{"compound": "Al2NP", "space_group": "R3m", "method": "HSE06", "calculated electronic band gap [eV]": 0.21}
{"compound": "Bi2Sb2Se3S3", "space_group": "Pm", "method": "PET-MAD-S 1.6+D3(BJ) (machine-learned potential)", "V/N [Å³/atom]": 26.4}
{"compound": "FeB-type LaSi", "space_group": "Pnma", "experimental value": "formation enthalpy = -130 kJ/mol (298 K)", "method": "PET-MAD-S 1.6 (machine-learned potential)", "enthalpy of formation [eV per atom]": -0.82}
{"compound": "Sn2PbCdZnSe5", "space_group": "Cm", "method": "PET-OMat-S (machine-learned potential)", "remark": "doubtful: the cell and its end members may not have kept one structure", "energy relative to the composition-weighted average of Pb3CdZnSe5 and Sn3CdZnSe5 in their Cm forms [meV per atom]": -0.242}
{"compound": "CsCl-type LaZn", "space_group": "Pm-3m", "system": "Li substituting for Zn, 1 in 16", "method": "PBE", "N(E) within ~0.4 eV of EF [states/eV per atom]": 1.007}
{"compound": "TaC", "system": "(001) film, about 11 Å thick, with Ti for the outermost Ta", "method": "PBE", "mean distance to the closest neighbouring atom [Å]": 2.159, "height difference Δz between the highest and lowest atoms [Å]": 8.885, "distance from a substituted site to the nearest host atom in the film [Å]": 2.083}
{"compound": "hexagonal GeSb4Te7", "space_group": "P-3m1", "system": "neutral antisite Te on the Sb sublattice (TeSb) (site 2 of 2), 36-atom cell, from the pure elements", "method": "r2SCAN+rVV10", "E_f [eV]": 1.13}
{"compound": "4H-SnS2", "system": "2D sheet, 5 layers", "experimental value": "bulk SnS2 (4-layer polytype, P63mc): band gap = 2.22 eV (optical absorption)", "method": "HSE06@PBE", "calculated electronic band gap [eV]": 1.99}
{"compound": "Zn2NCl (100)", "space_group": "Pna21", "system": "9.1 Å film", "method": "PBE+D3", "remark": "doubtful: it includes the strain energy of another functional's geometry", "γ_surf [J m⁻²]": 0.84}
{"compound": "hcp Co (0001)", "system": "6.0 Å film", "experimental value": "Co (β (HCP), P63/mmc): mean surface energy = 2.1 J/m²", "method": "LDA (VWN)", "remark": "doubtful: it includes the strain energy of another functional's geometry", "γ_surf [J m⁻²]": 2.79}
{"compound": "ordered InP0.5As0.25Sb0.25 (010)", "space_group": "Cm", "system": "6.4 Å film", "method": "PBEsol", "ionization potential (IP) [eV]": 4.96}
{"compound": "ordered SnPbSe0.5S1.5", "space_group": "P4/mmm", "method": "LDA", "enthalpy of formation [eV per atom]": -0.50}
{"compound": "Hf4P2SeS3Cl2", "system": "sheet", "method": "r2SCAN+rVV10", "remark": "doubtful: it includes the strain energy of another functional's geometry", "mixing energy relative to isostructural Hf2PS2Cl and Hf2PSe2Cl sheets [meV per atom]": 3.105}
{"compound": "TaWN2 (100)", "space_group": "Imm2", "system": "8.8 Å film", "method": "vdW-DF", "E_vac − EF [eV]": 4.27}
{"compound": "CdCu3O4", "space_group": "P3m1", "system": "neutral O vacancy (VO) (site 3 of 4), 32-atom cell, from the pure elements", "method": "PBE+D3(BJ)", "remark": "doubtful: it includes the strain energy of another functional's geometry", "E_f [eV]": 1.20}
{"compound": "RbNiFeAs2 (100)", "space_group": "I-4m2", "system": "7.6 Å film", "method": "SevenNet-0 (machine-learned potential)", "γ_surf [J m⁻²]": 0.68}